First-principles data

Within r²SCAN, the lithium cerium sulfide LiCe3S6 [Cmc21, No. 36] is found to have a net magnetization of 0.00 Bohr magnetons per atom.
Within r²SCAN, Ca3NpO6 [R-3] is found to have a net magnetization of 0.00 Bohr magnetons per atom.
C20H20CoN6O10 [P-1] was studied in r2SCAN+rVV10, where its net magnetization equals 0.05 Bohr magnetons per atom.
the europium silver antimonide EuAg4Sb2 [R-3m, No. 166] was studied in r²SCAN, where its net magnetization equals 0.99 Bohr magnetons per atom. When it is measured, the saturation moment per atom is 0.9857 μB (trigonal CaCu4P2-type, single crystal, in a saturating field, 2 K, VSM magnetisation).
Mn2FeV3P6O24 [P1, No. 1] was studied in r2SCAN+U, where its net magnetization equals 0.00 Bohr magnetons per atom.
Within r²SCAN, the thorium cobalt silicide ThCo2Si2 [I4/mmm, No. 139] is found to have a net magnetization of 0.29 Bohr magnetons per atom.
Within r²SCAN, WMnFeGa [F-43m] is found to have a net magnetization of 0.00 Bohr magnetons per atom.
Within r²SCAN, the barium scandium niobium oxide Ba4ScNb3O12 [Im-3m, No. 229] is found to have a net magnetization of 0.03 Bohr magnetons per atom.
L10 GaFeNi2 was studied in r²SCAN, where its net magnetization equals 1.04 Bohr magnetons per atom. Experiment gives GaFeNi2 (orthorhombic martensite) a saturation moment per atom of 0.792 μB (5 K).
Ce2U2O7 [Fd-3m] was studied in r2SCAN+U, where its net magnetization equals 0.55 Bohr magnetons per atom.
indium manganite [P-1, No. 2] was studied in r2SCAN+U, where its net magnetization equals 0.00 Bohr magnetons per atom.
Within r²SCAN, CrFeB [C2/m] is found to have a net magnetization of 0.00 Bohr magnetons per atom.
the Fe-Ag-Sn compound FeAgSn4 [I4/mcm, No. 140] was studied in r²SCAN, where its net magnetization equals 0.00 Bohr magnetons per atom.
the strontium rhodium oxide Sr4Rh3O10 [I4/mmm, No. 139] was studied in r²SCAN, where its net magnetization equals 0.20 Bohr magnetons per atom.
Within r2SCAN+rVV10, the manganese gallium chromium telluride MnGaCr2Te6 [R3, No. 146] is found to have a net magnetization of 1.00 Bohr magnetons per atom.
the zirconium cobalt rhodium silicide ZrCoRhSi2 [I-4m2, No. 119] was studied in r²SCAN, where its net magnetization equals 0.00 Bohr magnetons per atom.